Computed values

Compound, Space group, Functional, V/N [A^3/atom], experiment
triclinic copper mercury fluoride (CuHgF₃), P1̄, r²SCAN, 16, -
tetragonal Pd-Cu-Au compound Pd₁₅Cu₄Au, P4/mmm, r²SCAN, 14, -
SrMg11Zn, C2/m, r²SCAN, 24, -
NbAuZnAl, Pmmm, r²SCAN, 16, -
monoclinic KAgPS₃, C2/m, r2SCAN+rVV10, 24, -
cubic magnesium platinum antimonide (MgPt₆Sb), Fm3̄m, r²SCAN, 16, -
tetragonal Pt-Tl-Sn compound Pt₆TlSn, P4/mmm, r²SCAN, 17, -
CoIrCuGe, F-43m, r²SCAN, 13, -
cubic nickel gallium boride (Ni₂₁Ga₂B₆), Fm3̄m, r²SCAN, 10, -
tetragonal CeGdO₂Te, I4mm, r²SCAN, 21, -
MgHg2F6, P42/mnm, r²SCAN, 15, -
monoclinic Sc-Hf-Al compound ScHf₄Al, C2/m, r²SCAN, 21, -
orthorhombic niobium cobalt boride (NbCoB₃), Cmcm, r²SCAN, 9, -
rhombohedral Y-Fe compound Y₂Fe₇, R3̄m, r²SCAN, 15, -
CePa4O10, I4/mmm, r²SCAN, 14, -
YMgPt, P-62m, r²SCAN, 21, -
hexagonal Ti-Fe-Zn compound Ti₆FeZn₂, P6̄2m, r²SCAN, 16, -
PN4H8I, P4/nbm, r2SCAN+rVV10, 12, volume = 12.34 Å³/atom (diffraction)
triclinic HgGeF₃, P1̄, r2SCAN+rVV10, 19, -
monoclinic Ba₆AsS₃Cl₂, C2/m, r2SCAN+rVV10, 33, -
monoclinic sodium cadmium zinc oxide (Na₂CdZn₂O₄), C2/m, r²SCAN, 13, -
monoclinic copper tin chloride (Cu₂Sn₂Cl₇), C2/m, r2SCAN+rVV10, 26, -
monoclinic Nb-Mo compound Nb₁₀Mo, C2/m, r²SCAN, 18, -
LaYPd2As2, P-3m1, r²SCAN, 21, -